DFT results

We ran DFT (PBEsol) on wurtzite CdTe (space group P6₃mc, #186) and found that its computed band gap is 0.66 eV. Experimentally, CdTe (P63mc) has a band gap of 1.47 eV (film, UV-Vis absorption).